An ultrathin sheet of TaWSe4 (+2.25% biaxial strain in its plane) was studied in PBE, where its computed energy gap equals 0.00 eV.
In experiments on GaP (F-43m), the band gap is 2.25 eV (zincblende, 300 K). GaP was studied in GW (G₀W₀@PBE), where its computed energy gap equals 2.07 eV.
AlBNP (P-6m2) was studied in HSE06@PBE, where its computed energy gap equals 0.45 eV.
When unstrained SnO2 (P42/mnm) is measured, the band gap is 3.6 eV (300 K, optical). Within PBE+D3(BJ), SnO2 (P6_3mc, No. 186) (+4.5% biaxial strain in the (0001) plane) (remark: doubtful) is found to have a computed energy gap of 0.56 eV.
LiSrIn3P4 (P-43m, No. 215) was studied in GW (G₀W₀@PBE), where its computed energy gap equals 0.85 eV.
Experiment gives unstrained Mn3Ir (L12 (AuCu3 type), Pm-3m) a band gap of 0 eV (metallic, no gap). Within PBE, Mn3Ir (P6_3/mmc, No. 194) (+4.5% uniaxial strain along [1-100]) is found to have a computed energy gap of 0.00 eV.
Within HSE06@PBE, a sheet of Cd2In2O5 is found to have a computed energy gap of 2.04 eV.
Within optB88-vdW, shandite Ni3Pb2S2 (on the lattice of Rh3Pb2S2) is found to have a computed energy gap of 0.00 eV.
Within revTPSS, Mg3Sb2As2P2 (Cmm2, No. 35) (+1% uniaxial strain along [010]) is found to have a computed energy gap of 0.00 eV.
W4S5Se3 (Pm, No. 6) (-0.5% biaxial strain in the (001) plane) was studied in HSE06@PBE, where its computed energy gap equals 1.31 eV.
TaWN2 (P3m1) (+2% uniaxial strain along [0001], other dimensions held) was studied in LDA, where its computed energy gap equals 0.00 eV.
Within r2SCAN, NbVMoO8 (Cm, No. 8) (-1% uniaxial strain along [001]) is found to have a computed energy gap of 1.32 eV.
Sr2ZrSnO6 (P4/mcc, No. 124) was studied in HSE06@PBE, where its computed energy gap equals 5.26 eV.
Within GW (G₀W₀@PBE), Mg3ZnO4 (Pmmm, No. 47) (-3% uniaxial strain along [100]) is found to have a computed energy gap of 5.42 eV.
Within LDA (VWN), PtCoPd (Imm2, No. 44) is found to have a computed energy gap of 0.00 eV.
SnCO4 (I-4, No. 82) was studied in PBE, where its computed energy gap equals 2.60 eV.
In experiments on unstrained NiS (hexagonal NiAs-type, low-temperature phase, P63/mmc), the band gap is 0.15 eV (single crystal, optical reflectivity). Within LDA, alpha-NiS (P63/mmc) (on the lattice of NiAs) is found to have a computed energy gap of 0.00 eV.
Experimentally, GaAl3O6 (alloy, R-3c) has a band gap of 7.88 eV (film, XPS energy-loss onset). Within LDA, GaAl3O6 (R-3, No. 148) (R-3 order with 12% unlike pairs) is found to have a computed energy gap of 4.39 eV.
Zr3TiS8 (Amm2, No. 38) was studied in PBE+U, where its computed energy gap equals 0.71 eV.
Within HSE06, CdZnO2 (P-4m2) (+2.4% biaxial strain in the (001) plane, other dimensions held) is found to have a computed energy gap of 1.43 eV.
In experiments on unstrained ZnO (P63mc), the band gap is 3.4 eV (0 K). Within PBE, wurtzite ZnO (P63mc) (-1.6% uniaxial strain along [1-100]) is found to have a computed energy gap of 0.71 eV.
Within HSE06@PBE, Ga7P4As3 (R3) (+1% biaxial strain in the (0001) plane) is found to have a computed energy gap of 1.83 eV.
CrTi4NbN6 (P-3m1, No. 164) was studied in HSE06, where its computed energy gap equals 0.00 eV.
Within PBE, Al2AsSb (P-4m2) (+2% biaxial strain in the (001) plane) is found to have a computed energy gap of 0.59 eV.
CdZnTe2 (R3m, No. 160) (at 0.5 GPa) was studied in PBE0@PBE, where its computed energy gap equals 2.08 eV.
Within PBEsol, TaSiC2 (P3m1, No. 156) (-1% biaxial strain in the (0001) plane) is found to have a computed energy gap of 0.00 eV.
TaSi4C3Ge2 (P3m1, No. 156) (at 1 GPa) was studied in r2SCAN, where its computed energy gap equals 0.00 eV.
Experiment gives unstrained SiC (4H, P63mc) a band gap of 3.1 eV (298 K). Within revPBE, 4H-SiC (-1.6% biaxial strain in the (0001) plane) is found to have a computed energy gap of 2.10 eV.
In experiments on CsSnCl3 (Pm-3m), the band gap is 2.83 eV (cubic perovskite, powder, 300 K, UV-visible diffuse reflectance). Within PBEsol, cubic perovskite CsSnCl3 is found to have a computed energy gap of 0.58 eV.
As2STe2 (R3m, No. 160) was studied in GW (G₀W₀@PBE), where its computed energy gap equals 0.37 eV.
TlAuNBi (R3m, No. 160) (at 3 GPa) was studied in PBE+D3(BJ), where its computed energy gap equals 0.00 eV.
Within PBE, Mg2ScBiO6 (P4/mmm, No. 123) is found to have a computed energy gap of 0.00 eV.